Calculated properties

Hf₂Te [C2/m] was studied in r2SCAN meta-GGA, where its magnetization M equals 0.0 μ_B/atom.
Within r2SCAN+rVV10, perovskite TmRhO₃(001) is found to have a surface formation energy of 2.3 J/m2.
Within r2SCAN, from the Fermi surface, Ta₅Ga₂C₃ [R3̄m] is found to have a mean plasma energy ħω_p of 3.25 eV.
Within r2SCAN meta-GGA, Ti₃PtC [Cmcm] is found to have a computed energy gap of 0.0 eV.
chalcopyrite ZnGeAs₂ was studied in strained cells' levels (r2SCAN, without spin-orbit coupling), where its deformation potential constant E1 for electrons equals 8.0 eV.
GaVO₄ [I4̄] was studied in r2SCAN meta-GGA, where its cell volume per atom equals 19 Å³/atom.
Within r2SCAN meta-GGA, Zn₂MnPd₂O₈ [C2/m] is found to have a magnetization M of 0.0 μ_B/atom.
Within r2SCAN meta-GGA, Ta6Nb5Rh [Immm] is found to have a cell volume per atom of 18 Å³/atom.
InGa₃O₆(101̄) [Cm] was studied in r2SCAN meta-GGA, where its surface formation energy equals 0.8 J/m2.
MgMn₆Ge₆ [Cmmm] was studied in r2SCAN meta-GGA (remark: the magnetic order is undecided), where its maximum magnetic moment on an individual atom equals 3.21 Bohr magnetons, its Js equals 0.00 T, its modulus of the electron spin polarization P(EF) equals 0.00 % and its E(lowest non-FM order) − E(FM) equals -1 meV per magnetic atom. Experiment gives MgMn6Ge6 (P6/mmm) an ordered moment of 2.02 μB (for Mn, 1.4 K, neutron powder diffraction) and a saturation moment per atom of 0.9385 μB (polycrystal, in a saturating field, 5 K, magnetisation at 9 T).
Within r2SCAN, with independent particles, Bi₆NbO₁₂ [R3̄] is found to have a film k at 365 nm of 0.31 and a real part of the film's complex refractive index at 365 nm of 3.11.
wurtzite GaSb was studied in HSE06 hybrid DFT, where its computed energy gap equals 0.7 eV. Experiment gives GaSb (P63mc) a band gap of 0.84 eV (nanostructure, monochromated valence EELS onset).
Within HSE06, on the structure from r2SCAN+rVV10, Zn3Mn9O16 [P-4m2] is found to have an ion-clamped dielectric constant of 4.59.
Zr₂Fe₇ [C2/m] (j: 1.1, double counting: fixed, bands: r2scan, kelvin: 600) was studied in r2SCAN+DMFT at 600 K with J = 1.1 eV and a fixed double counting, where its relative resistivity variation (assumed scattering rate 1/τ → 0.1/τ) equals 3 %, its DMFT power factor in the paramagnetic state at 600 K equals 0.2 μW/(cm K²) and its κel (DMFT, PM phase, T = 600 K) equals 12.0 W/mK.
Within r2SCAN meta-GGA, La₂ZnO₄ [Cmce] is found to have a cell volume per atom of 14 Å³/atom.
Within r2SCAN+U, CrSbO₄ [Cmmm] is found to have a MFP above which phonons contribute half of κL at 300 K from the Boltzmann transport equation with r²SCAN+U of 94.1 nm and a relative weight of four-phonon processes in the scattering of heat-conducting phonons at 300 K (r2SCAN+U Boltzmann transport) of 3.5 %.